First-principles data

Crystal, Symmetry, System, Functional, Result, expt.
rhombohedral Hf₆ON, R-3, -, r2SCAN, cell volume per atom 17.2 A^3/atom, -
orthorhombic CaNbO₃(001) surface, -, -, PBEsol, surface energy σ 1.34 J m⁻², -
monoclinic Pd₅P₂, C2/c, -, anisotropic Eliashberg theory in r2SCAN, anisotropic Eliashberg T_c (r2SCAN) 0.7 K, Pd5P2 (phase not stated): superconducting temperature = 0.7 K
chalcopyrite zinc germanium diphosphide, I-42d, -, HSE06+D3, calculated direct gap E_g^dir 1.97 eV; calculated density 4.28 g/cm^3; decomposition energy ΔE_d (compound minus competing phases) -49 meV atom⁻¹, "smallest direct gap = 2.37 eV (chalcopyrite, 300 K, A transition, pseudodirect material), density = 4.17 g/cm³ (chalcopyrite)"
In3GaO6, R-3, -, perturbation theory (r2SCAN), ion-clamped dielectric constant passed to AMSET 4.2, -
La2Mn2O3Se2, I4/mmm, -, r2SCAN, calculated band gap 1.31 eV, "optical gap = 1.56 eV (single crystal, dark exciton)"
δ′-dititanium nitride, I4₁/amd, -, r2SCAN, "λ_ep⟨(ħω)²⟩ in r²SCAN, including any correction for spin–orbit coupling 457 meV²; ω_log (r2SCAN, with any SOC correction) 26.5 meV", -
hexagonal indium(II) telluride (InTe), P6₃/mmc, -, HSE06+D3, cell volume per atom 33.9 A^3/atom, InTe (Fm-3m): volume = 29.22 Å³/atom (diffraction)
orthorhombic Hf₂NbC₃, Immm, spin-orbit: if heavy, "the Boltzmann equation for a metal (on r2SCAN's electron-phonon coupling, with PBEsol's spin-orbit correction)", "phonon-limited electrical resistivity at room temperature 21.40 uOhm cm; ρ_ph(300 K) along the best-conducting direction (r2SCAN, SOC-corrected where applicable) 20.15 uOhm cm; maximum-to-minimum directional resistivity ratio from r2SCAN with any spin-orbit coupling correction 1.19; electronic mean free path ℓ at room temperature from r²SCAN, with any spin–orbit coupling correction included 6.3 nm; Drude relaxation time at room temperature (r2SCAN, with any spin-orbit correction) 8.0 fs; r2SCAN resistivity of a square wire of width 8 nm at room temperature, including any spin-orbit correction 27.6 uOhm cm", -
monoclinic SrMg₃GeN₄, Cm, -, r2SCAN, "r2SCAN-BTE phonon thermal conductivity at room temperature, maximised over all directions 12.98 W m⁻¹ K⁻¹", -
cubic Zn₄TeS₃, P-43m, -, HSE06, calculated direct gap E_g^dir 2.27 eV; calculated density 4.57 g/cm^3; decomposition energy ΔE_d (compound minus competing phases) 54 meV atom⁻¹, -
tetragonal Cu₂BeSnSe₄, I-4, -, r2SCAN, "κ_lat along the a axis at room temperature from the phonon Boltzmann equation in r2SCAN 6.25 W m⁻¹ K⁻¹; lattice thermal cond. κ_latt ∥ b (T = 300 K, r2SCAN, Boltzmann eq.) 6.25 W m⁻¹ K⁻¹; r2SCAN BTE lattice thermal conductivity along c at room temperature 6.44 W m⁻¹ K⁻¹; phonon MFP at 50% of cumulative κ_L at room temperature from the Boltzmann transport equation with r2SCAN 111.5 nm; r2SCAN-BTE orientationally averaged lattice thermal conductivity at room temperature in the isotopically pure limit 6.40 W m⁻¹ K⁻¹; four-phonon (4ph) share of scattering among the phonons responsible for heat transport at room temperature from the Peierls–Boltzmann equation in r2SCAN 13.6 %", -
BaCaV2O7, Pnma, -, r2SCAN+U, net magnetic moment μ 0.00 μB per atom, -
chalcopyrite silver gallium ditelluride, -, -, HSE06+D3, static relative permittivity 10.5, "static permittivity = 15 (chalcopyrite, in the basal plane)"
gallium(III) antimonide-I, -, "gap: own, wavelength: 365, period: 100, width: 30, height: 150", "r2SCAN+rVV10, with independent particles", refractive index n of the film at 365 nm 4.13; extinction coefficient κ of the film at a wavelength of 365 nm 2.18, -
cubic LaPdBi, F-43m, -, Boltzmann equation in r2SCAN, wave-like tunneling fraction of the lattice thermal conductivity at room temperature from the Boltzmann transport equation with r2SCAN 1.88 %; r2SCAN Boltzmann-transport lattice thermal conductivity anisotropy (highest/lowest direction) at room temperature 1.00; smallest principal value of the lattice thermal conductivity tensor at room temperature from the Boltzmann transport equation with r²SCAN 2.66 W m⁻¹ K⁻¹; mean relative phonon linewidth at room temperature (r2SCAN) 1.3 %; directionally averaged lattice thermal conductivity κ_L at room temperature from the r2SCAN phonon BTE 2.66 W m⁻¹ K⁻¹, -